Computed values

| Formula | Symmetry | System | lab value | Method | Calculated band gap [eV] |
|---|---|---|---|---|---|
| wurtzite AlP | P63mc | - | AlP (F-43m): band gap 2.5 eV (300 K) | WC | 1.9 |
| ordered MoS₀.₂₅Se₁.₇₅ | Pm | - | - | HSE06@PBE | 1.3 |
| Sn₂Ag₃Ni₃ | Amm2 | biaxially strained by -3% in the (001) plane, cell otherwise fixed | - | AM05 | 0.0 |
| TiSn₃S₄Se₄ | P3m1 | - | - | r²SCAN0 | 1.9 |
| pyrite-type RuS₂ | Pa3̄ | - | band gap 1.4 eV (laurite, approximate value) | GW (G0W0 from PBEsol) | 0.7 |
| SnHfO₄ | P4̄m2 | - | - | revPBE | 1.8 |
| Al₂Mo₃Nb₃ | R32 | - | - | DFT (LDA) | 0.0 |
| MgO | Fm-3m | - | band gap 7.5 eV (rocksalt, approximate value) | GW (G0W0 from LDA) | 7.5 |
| ordered AlP₀.₂₅Sb₀.₅As₀.₂₅ | Pmm2 | - | - | GW (G0W0 from PBE) | 1.3 |
| ordered WS₀.₇₅Se₁.₂₅ | P3m1 | (0001) plane strained biaxially by -1.5% | - | HSE06@PBE | 1.2 |
| Zr₂HfO₆ | I4/mmm | under 1.5 GPa pressure | - | DFT-PBE | 3.4 |
| ZnMg₂O₃ | P3̄m1 | [11̄00] axis strained by +1.6%, remaining dimensions unchanged | - | DFT (LDA) | 2.9 |
| Ge₃N₄ | I4̄3d | - | - | DFT-PBE | 1.9 |
| ordered PtGe₀.₅Si₀.₅ | P2₁/m | (001) plane strained biaxially by +0.5% | - | AM05 | 0.0 |
| ordered CuAl₀.₅Ga₀.₅O₂ | P312 | - | CuAl0.5Ga0.5O2 (alloy, R-3m): band gap 2.84 eV (optical absorption) | hybrid DFT (HSE06) | 3.0 |
| C15 Pd₂Ca | Fd3̄m | under 6 GPa pressure | - | DFT-PBEsol | 0.0 |
| sulvanite NbCu₃S₄ | - | uniaxially strained by +1% along [001] | - | DFT (r2SCAN) | 1.8 |
| ordered Cs₀.₅Li₀.₅TaO₃ | Pmm2 | - | - | HSE06@PBE | 4.7 |
| ZnKP | P6₃/mmc | (0001) plane strained biaxially by +1% | - | GW (G0W0 from PBEsol) | 1.4 |
| TiS₂ | - | 2D sheet, keeping the ZrS₂ lattice | - | hybrid DFT (HSE06) | 1.5 |
| BiPbCu₂Ca₄ | R3̄m | keeping the Ca₄Ag₂PbBi lattice | - | DFT (LDA) | 0.0 |
| 10H-ZnS | - | - | ZnS (sphalerite, F-43m): band gap 3.8 eV (p-type) | HSE06@PBE | 3.4 |
| ZrPbN₂ | P3m1 | under 4.5 GPa pressure | - | PBE+D3(BJ) | 0.5 |
| SnNiCuAu | Pmn2₁ | uniaxially strained by +1% along [001] | - | DFT (LDA) | 0.0 |